- Cd2SeTe [P3m1], (11-20) surface, 4.4 Å film: GLLB-SC calculated minimum vertical band gap 3.893 eV
- WMo<sub>3</sub>S<sub>8</sub> [No. 6], two-dimensional crystal, 1-layer slab: PBE calculated minimum vertical band gap 1.820 eV
- 2H-PbI<sub>2</sub>, two-dimensional crystal, N = 2 layers: r2SCAN+rVV10 calculated minimum vertical band gap 2.829 eV; vs measured: bulk PbI2 (P-3m1): band gap = 2.52 eV (bulk crystal)
- (11-20)-oriented GaAl<sub>2</sub>As<sub>3</sub> surface [No. 156], film thickness 8.0 Å: HSE06@PBE calculated minimum vertical band gap 2.072 eV
- β-Sn3N4 [P63/m]: HSE06 calculated minimum vertical band gap 1.375 eV; vs measured: Sn3N4 (γ, spinel, Fd-3m): band gap = 1.55 eV
- (100)-oriented MgHg<sub>3</sub>ZnTe<sub>5</sub> surface [No. 44], film thickness 9.1 Å: r2SCAN calculated minimum vertical band gap 1.321 eV
- (100)-oriented KHS surface [No. 11], film thickness 8.4 Å: HSE06 calculated minimum vertical band gap 3.991 eV
- (010)-oriented SrCaZn<sub>4</sub>P<sub>4</sub> surface [No. 12], film thickness 8.0 Å: r2SCAN+D3(BJ)-ATM calculated minimum vertical band gap 1.688 eV
- GeBiSbTe4 [R3m]: rev-vdW-DF2 calculated minimum vertical band gap 0.367 eV; vs measured: GeBiSbTe4 (trigonal, R-3m): band gap = 0.2 eV
- YSc<sub>3</sub>InN<sub>5</sub> [No. 44]: PBEsol calculated minimum vertical band gap 0.764 eV
- Zn<sub>5</sub>Se<sub>4</sub>Te [No. 160]: SCAN calculated minimum vertical band gap 0.997 eV
- ZrSn2S6 [C2/m], sheet, 2 layers: LDA calculated minimum vertical band gap 1.112 eV
- LiGaO2 [Pna21], (100) surface, 8.1 Å film: HSE06@PBE calculated minimum vertical band gap 3.682 eV; vs measured: bulk LiGaO2 (Pna21): band gap = 5.2 eV
- PbSnO<sub>2</sub> [No. 99]: LDA calculated minimum vertical band gap 1.806 eV
- (001)-oriented MgO surface, film thickness 6.3 Å: HSE06@PBE calculated minimum vertical band gap 5.064 eV; vs measured: bulk MgO (magnesia, Fm-3m): band gap = 7.8 eV
- (110)-oriented GaP surface, film thickness 9.7 Å: HSE06@PBE calculated minimum vertical band gap 2.406 eV; vs measured: bulk GaP (F-43m): smallest direct gap = 2.9 eV (0 K)
- (11-20)-oriented Pb<sub>4</sub>GeSeTe<sub>4</sub> surface [No. 160], film thickness 4.4 Å: PBE calculated minimum vertical band gap 0.988 eV
- beta-GaSe, two-dimensional crystal, N = 3 layers: r2SCAN calculated minimum vertical band gap 1.762 eV; vs measured: bulk GaSe (P63/mmc): smallest direct gap = 1.97 eV (powder, diffuse reflectance)
- r-BN [No. 160]: PBEsol calculated minimum vertical band gap 4.615 eV; vs measured: BN (hexagonal (h-BN), P63/mmc): smallest direct gap = 6.4 eV (film, 300 K, photocurrent spectroscopy)
- Cd5S2Se2Te [I-4m2], (100) surface, 6.5 Å film: PBE calculated minimum vertical band gap 1.369 eV
- (001)-oriented Li<sub>4</sub>PH surface [No. 88], film thickness 15.1 Å: HSE06@PBE calculated minimum vertical band gap 2.242 eV
- TaC [F-43m], (110) surface, 6.8 Å film: r2SCAN+rVV10 calculated minimum vertical band gap 0.326 eV
- 2H-SnS<sub>2</sub>, two-dimensional crystal, 1-layer slab: PBE+D3(BJ) calculated minimum vertical band gap 1.790 eV; vs measured: bulk SnS2 (P-3m1): smallest direct gap = 2.88 eV (optical measurement)
- (110)-oriented InAlAsSb surface [No. 17], film thickness 13.1 Å: PBE calculated minimum vertical band gap 0.832 eV
- (110)-oriented CsKS surface [No. 216], film thickness 8.2 Å: PBEsol calculated minimum vertical band gap 1.778 eV
- (0001)-oriented α-quartz SiO<sub>2</sub> surface [No. 154], film thickness 16.4 Å: PBEsol+D3(BJ) calculated minimum vertical band gap 4.012 eV; vs measured: bulk SiO2 (P42/mnm): optical gap = 8.75 eV (single crystal, 290 K, optical absorption threshold)
- (110)-oriented InSb surface, film thickness 4.7 Å: PBE calculated minimum vertical band gap 1.325 eV; vs measured: bulk InSb (zincblende, F-43m): band gap = 0.18 eV (298 K)
- ScCuS<sub>2</sub> [No. 156]: HSEsol calculated minimum vertical band gap 2.634 eV; vs measured: smallest direct gap = 2.3 eV (optical absorption)
- 1T-PtSe<sub>2</sub> [No. 164], two-dimensional crystal, 1-layer slab: PBEsol calculated minimum vertical band gap 1.539 eV
- BiInSe<sub>2</sub>Te [No. 160]: HSE06@PBE calculated minimum vertical band gap 1.305 eV
- HfZrS<sub>4</sub> [No. 12]: HSE06 calculated minimum vertical band gap 1.508 eV
- tetragonal zircon BiVO4 [I41/amd], (110) surface, 7.8 Å film: HSE06 calculated minimum vertical band gap 3.459 eV